DFT results

Pb6S3Se2Te (C2/m); HSE06; computed smallest direct gap: 0.852 eV
vanadium selenide VSe2 (Pbca); HSE06 (remark: doubtful: it relaxed to a cell whose proportions differ from the given one's by over 8%); density of states N(E) averaged over approximately EF ± 0.4 eV: 0.293 states/eV per atom; electron spin polarization in an energy window around EF: 68.61 %; largest atomic spin magnetic moment: 1.953 Bohr magnetons
cesium silver oxide CsAgO2 (C2/c); HSE06; computed VBM–CBM gap: 2.9 eV
zinc aluminum tin nitride ZnAl2SnN4 (Pm); PET-MAD-S 1.6+D3(BJ) (machine-learned potential); lowest zone-centre optic mode frequency (negative when imaginary): 119.6 cm⁻¹
cesium copper carbide CsCuC2 (P4/mmm); HSE06; lowest zone-centre optic mode frequency (negative when imaginary): 32.05 cm⁻¹
intermetallic Ca3In2Ga (Cmmm); PET-MAD-S 1.6 (machine-learned potential); compression modulus: 37 GPa
zirconium molybdenum sulfide ZrMoS4 (Pmmn), ε = +3.6% along [100], all other strain components zero; GFN1-xTB (tight binding) (remark: doubtful: it relaxed to a cell whose proportions differ from the given one's by over 8%); computed VBM–CBM gap: 0.1 eV
iridium nickel palladium silicide Ir4NiPd3Si4 (I-42m); r2SCAN (remark: without LO-TO splitting); highest phonon wavenumber at q = 0 (without LO–TO splitting): 466 cm⁻¹
cobalt zirconium germanide Co2ZrGe2 (I4/mmm), +1.6% isotropic strain within the (110) plane; r2SCAN; out-of-plane strain ε⊥ for the (110) orientation: -0.992 %
Cd3In3P3Se2S (Cm), at 1 GPa; r2SCAN; computed smallest direct gap: 1.094 eV
ordered In0.75Al0.25Sb0.75As0.25 (Cm); HISS; volume per atom: 31 Å3/atom
intermetallic SrYAl4 (F-43m), -0.5% isotropic strain within the (110) plane; r2SCAN; calculated density: 3.666 g/cm3; average distance from each atom to its closest neighbor: 2.986 Å; shortest Al–neighbor distance in the first coordination shell: 2.820 Å; first-shell Al bond distance (max.): 2.860 Å; out-of-plane strain ε⊥ for the (110) orientation: 0.271 %
intermetallic Ti2TaIn (P4/mmm); PBEsol; Debye temperature from elastic wave velocities: 322.0 K
intermetallic Nb2PtAu (P4/mmm); LDA; volume per atom: 16 Å3/atom
wurtzite InP, -4.5% isotropic strain within the (10-10) plane; r2SCAN0; computed smallest direct gap: 2.184 eV [observed: InP (P63mc): band gap = 1.42 eV (nanostructure, 300 K, photoluminescence)]
intermetallic LuRuIn5 (P4/mmm), lattice fixed to that of LaRuIn5; HISS+SOC; density of states N(E) averaged over approximately EF ± 0.2 eV: 0.295 states/eV per atom
barium lanthanum sodium sulfide BaLaNaS3 (Cmcm); PBEsol; electron effective mass m*: 0.62 m_0
ordered Ga0.6Al0.4As0.2Sb0.8 (R3m), ε = -2.4% along [0001], all other strain components zero; HSE06; computed smallest direct gap: 0.244 eV; strain energy per atom: 6.081 meV per atom; uniaxial stress (tension positive): -2.948 GPa
intermetallic MgZr2In (Fm-3m); PBEsol (remark: without LO-TO splitting); highest phonon wavenumber at q = 0 (without LO–TO splitting): 250 cm⁻¹
Cu2MnGeSe4 (I-42m); PBEsol; ΔEf: -0.2 eV per atom
Na2YScSe3S (Pm); r2SCAN; hole eff. mass (directional harmonic avg.): 0.474 m_0; highest Γ-point phonon frequency of the simulation cell: 275.4 cm⁻¹; mixing enthalpy with respect to P2/m Na2YScSe4 and P2/m Na2YScS4: 2.123 meV per atom
ordered Ga0.75Al0.25N (R3m), ε = +1.6% along [11-20], all other strain components zero; PBEsol; computed VBM–CBM gap: 2.0 eV [observed: Ga0.75Al0.25N (alloy, P63mc): band gap = 3.95 eV (film, 106 nm, 300 K, spectroscopic ellipsometry)]
sinoite (Si2N2O), -0.8% isotropic strain within the (100) plane; r2SCAN; first-shell Si bond distance (max.): 1.724 Å; out-of-plane strain ε⊥ for the (100) orientation: 0.311 %
PbMg5Se6 (C2/m); r2SCAN; hole eff. mass (directional harmonic avg.): 0.653 m_0
lutetium nitride Lu2N (R-3m), lattice fixed to that of Sc2N; HSE06 (remark: without LO-TO splitting); highest phonon wavenumber at q = 0 (without LO–TO splitting): 508 cm⁻¹
Sc2HfN (Immm); r2SCAN; calculated density: 6.469 g/cm3; average distance from each atom to its closest neighbor: 2.217 Å; a: 3.303 Å; cell length b: 4.379 Å; lattice parameter c: 10.02 Å; average Hf-site bond length (2 nearest neighbors): 2.189 Å
Sn3PbGe4Si4 (P1); r2SCAN; density of states N(E) averaged over approximately EF ± 0.4 eV: 0.054 states/eV per atom; highest Γ-point phonon frequency of the simulation cell: 423.0 cm⁻¹; mixing enthalpy with respect to C2/m SnGeSi and C2/m PbGeSi: 4.067 meV per atom
rock-salt ZrO (Fm-3m); r2SCAN; density of states N(E) averaged over approximately EF ± 0.2 eV: 0.456 states/eV per atom; average electron speed at the Fermi level: 7.686 10⁵ m/s
intermetallic NbV2Au3 (P4/mmm); OFR2; density of states N(E) averaged over approximately EF ± 0.2 eV: 1.077 states/eV per atom
wolframite NiWO4, -3% isotropic strain within the (100) plane; SevenNet-l3i5 (machine-learned potential) (remark: not the ground state); lowest zone-centre optic mode frequency (negative when imaginary): 97.13 cm⁻¹
intermetallic Mg4ZnGa (P4/mmm); HSE12+SOC (remark: doubtful); density of states N(E) averaged over approximately EF ± 0.2 eV: 0.235 states/eV per atom
silver copper bromide AgCuBr6 (P312); HSE06; computed VBM–CBM gap: 0.0 eV